[GFN1-xTB (tight binding)] NbRh7 in Fm-3m, no. 225: longitudinal sound velocity vl (polycrystalline) = 5.620 km s⁻¹, S-wave velocity of the polycrystalline material = 3.259 km s⁻¹, Debye temperature ΘD from the average sound velocity = 446.3 K
[DD-r2SCANH] CdHgZn6Se8 in P3m1, no. 156, on the lattice of CdHgZn6S8: calculated min. direct gap = 1.868 eV
[HSE06 hybrid DFT] KGeSb in P6_3mc, no. 186: heat of formation = -0.29 eV per atom
[HSE06 hybrid DFT] Ca2Rh2Mg in Immm, no. 71: density of states within about 0.2 eV of the Fermi energy = 0.293 states/eV per atom
[PET-OMat-S (machine-learned potential)] Ca2HfZrN4 in P2/m, no. 10: GH = 123.5 GPa, polycrystalline Young's modulus (Hill) = 294.9 GPa, Γ-point frequency of the computational cell's topmost phonon branch = 604.7 1/cm, νH = 0.194, longitudinal sound velocity vl (polycrystalline) = 7.160 km s⁻¹, S-wave velocity of the polycrystalline material = 4.413 km s⁻¹
[r2SCAN meta-GGA] TiFeCoSi in F-43m: length of lattice vector a = 5.680 angstrom, density = 6.913 g cm⁻³, mean nearest-neighbour distance = 2.460 angstrom, shortest Ti nearest-neighbour distance = 2.460 angstrom, longest center-to-vertex distance in the Ti coordination polyhedron = 2.460 angstrom
[PET-MAD-S 1.6+D3(BJ) (machine-learned potential)] Ca2SeF2 in I4/mmm, no. 139: min. optical phonon freq. at Γ (imag. as negative) = 102.8 1/cm, average lattice thermal conductivity at 300 K = 7.116 W/m-K, lattice contribution to the thermal conductivity normal to the c axis at 300 K = 8.370 W/m-K, lattice contribution to the c-axis thermal conductivity at 300 K = 4.608 W/m-K, lattice thermal conductivity (κxx + κyy + κzz)/3 at 300 K with one isotope per element = 7.264 W/m-K
[WC] Ta2W3V4 in P-3m1, no. 164: density of states within about 0.2 eV of the Fermi energy = 1.133 states/eV per atom
[HSE06 hybrid DFT] Sn2Ge5C in Cmm2, +0.8% biaxial strain in the (100) plane: density of states within about 0.2 eV of the Fermi energy = 0.074 states/eV per atom, strain-induced change in total energy = 1.455 meV/atom, ⟨σ∥⟩ (tension positive) = 1.270 GPa
[HSE06 hybrid DFT] Rb3K2AgBi2 in R-3m, no. 166: Γ-point frequency of the computational cell's topmost phonon branch = 156.0 1/cm
[DFT (PBEsol)] Ta4Nb3 in P6/mmm, no. 191: Debye temperature ΘD from the average sound velocity = 249.2 K
[DFT (PBEsol)] InMoO4F in C2/m, no. 12: static dielectric constant = 6.2
[DFT (PBEsol)] Fr2CuAgO4 in Amm2 (remark: doubtful): average electronic part of the relative permittivity = 4.237, directionally averaged long-wavelength refractive index = 2.058
[r2SCAN meta-GGA] ScAl3N4 in Amm2, at 5 GPa: cell volume per atom = 11.1 Å³/atom
[BEEF-vdW] MgPt3O8 in R-3m, no. 166 (remark: without LO-TO splitting): top zone-centre optical mode = 577 1/cm
[MACE-MPA-0 (machine-learned potential)] Hf5Cu in P4/mmm: heat of formation = -0.04 eV per atom
[r2SCAN meta-GGA] CsAgTe in P-6m2, no. 187: min. optical phonon freq. at Γ (imag. as negative) = 55.90 1/cm
[DFT (PBEsol)] BaPt2Li4 in I4/mmm, no. 139: cell volume per atom = 17.0 Å³/atom
[HSE06 hybrid DFT] Ta2AlSn3 in Fmm2, no. 42: heat of formation = 0.03 eV per atom
[MS-B86bl] Rb6OPo2 in P-3m1, no. 164 (remark: doubtful): mh* (harmonic average over directions) = 1.582 m_0
[HSE12s] Heusler ScCu2In: cell volume per atom = 16.5 Å³/atom; vs experiment: volume = 16.09 Å³/atom (diffraction)
[r2SCAN+rVV10] Mg3GaN in Pm-3m, no. 221: cell volume per atom = 15.4 Å³/atom
[optB88-vdW] CaLa2Ru in P4/mmm, no. 123 (remark: doubtful): average Fermi velocity = 2.257 10⁵ m/s
[PET-OMAD-S (machine-learned potential)] YZrBi in I4/mmm, no. 139 (remark: without LO-TO splitting): top zone-centre optical mode = 190 1/cm